DFT results

Crystal & Space group & System & Functional & Remark & Result & experiment \\
\hline
Sc$_{2}$InN$_{3}$ & P-3m1, #164 & (10-10)-plane biaxial strain: +2%, cell clamped out of plane & r²SCAN & - & lowest optical phonon frequency at Γ (imaginary shown as negative) 70.33 cm^-1; mean electronic dielectric constant ε$_{∞}$ 8.632; isotropically averaged refractive index n(λ → ∞) 2.938 & - \\
cubic perovskite PbTiO$_{3}$ & - & - & PBEsol & - & lattice parameter along the a axis 3.920 Å; calculated density 8.357 g/cm³; mean nearest-neighbour distance 2.122 Å & a = 3.961 Å (cubic perovskite); PbTiO3 (P4mm): density 7.96 g/cm³ \\
PdCoGe & P6$_{3}$/mmc, #194 & - & MACE-MPA-0 (machine-learned potential) & not the ground state; without LO-TO splitting & highest optical phonon frequency at Γ 248 cm^-1 & - \\
ScIn$_{3}$Ga$_{2}$P$_{6}$ & Cm, #8 & - & PET-OMAD-S+D3(BJ) (machine-learned potential) & - & lowest optical phonon frequency at Γ (imaginary shown as negative) 35.49 cm^-1 & - \\
ordered Sr$_{0.5}$Ca$_{0.5}$RuO$_{3}$ & P4/mmm, #123 & P = 8 GPa & r²SCAN & doubtful & net spin moment 0.40 Bohr magnetons per atom & - \\
PbGe$_{9}$ & Cm, #8 & - & PET-OMAD-S (machine-learned potential) & - & formation energy 0.08 eV per atom & - \\
ordered Mg$_{2}$ZrSi$_{0.5}$Ge$_{0.5}$N$_{4}$ & P1, #1 & - & PBEsol & doubtful & hole effective mass (harmonic mean over directions) 2.485 m₀ & - \\
GeMgO$_{2}$ & P2$_{1}$/m, #11 & - & PBEsol & - & mean electronic dielectric constant ε$_{∞}$ 4.681; isotropically averaged refractive index n(λ → ∞) 2.163 & - \\
α-MgCl2 & R-3m & - & PBE+D3(BJ) & - & elastic constant C$_{33}$ 23.19 GPa; elastic constant C$_{44}$ 4.93 GPa; ν (Hill average) 0.262 & - \\
Al$_{2}$O$_{3}$ & R-3, #148 & - & LDA & - & total energy with respect to the C2/m structure 32.08 meV atom⁻¹ & - \\
InB$_{4}$Sb$_{5}$ & R3m, #160 & - & PET-OMAD-S (machine-learned potential) & - & formation energy 0.38 eV per atom & - \\
BaSbCl & Cc & +1.5% uniaxial strain along [010], other dimensions held & PBE & - & E$_{strained}$ − E$_{unstrained}$ 0.544 meV atom⁻¹; uniaxial stress (+ tensile, − compressive) 0.366 GPa & - \\
CaPb$_{2}$ & P6$_{3}$/mmc, #194 & (0001)-plane biaxial strain: -1% & r2SCAN+SOC & - & atomic volume 31.8 Å³/atom & - \\
C15 HfZn2 & Fd-3m & - & WC & - & atomic volume 15.6 Å³/atom & volume 16.34 Å³/atom (diffraction) \\
Li$_{2}$HCl & R-3m, #166 & - & rev-vdW-DF2 & - & atomic volume 13.2 Å³/atom & - \\
CdB$_{2}$HfO$_{6}$ & R-3, #148 & - & PBEsol & - & calculated minimum direct energy gap 4.455 eV & - \\
TaNbAsP & Imm2 & -1% uniaxial strain along [100] & PBE & - & longest center-to-vertex distance in the Ta coordination polyhedron 2.631 Å; mean transverse normal strain 0.319 % & - \\
HfZrSnGeO8 & Pm & -1% uniaxial strain along [001] & GW (G0W0 from PBEsol) & - & calculated minimum direct energy gap 3.838 eV & - \\
H$_{3}$TeCCl$_{3}$ & P2$_{1}$/c, #14 & uniaxially strained by +1% along [010] & HSE06@PBE & - & calculated minimum direct energy gap 4.119 eV & - \\
ordered ZnS$_{0.25}$Se$_{0.5}$Te$_{0.25}$ & P3m1, #156 & - & PBEsol & - & lowest optical phonon frequency at Γ (imaginary shown as negative) 36.07 cm^-1 & - \\
InNbO2Te2 & P21 & - & GLLB-SC & - & calculated minimum direct energy gap 1.020 eV & - \\
cubic GeTe & Fm-3m & - & GW (G0W0 from PBE) & doubtful: the step to a band edge, which was taken from another method's bands, may not hold here & calculated minimum direct energy gap 0.279 eV & - \\
Cd$_{2}$ZnS$_{2}$Se & Imm2, #44 & -3.6% [010] uniaxial strain, lateral dimensions fixed & PBEsol & - & E$_{strained}$ − E$_{unstrained}$ 10.51 meV atom⁻¹; uniaxial stress (+ tensile, − compressive) -3.688 GPa & - \\
MoReTe$_{4}$ & P-6m2, #187 & P = 1.5 GPa & LDA & doubtful: the k-mesh, or the interpolation on it, may be too coarse & density of states at the Fermi energy 0.678 states/eV per atom & - \\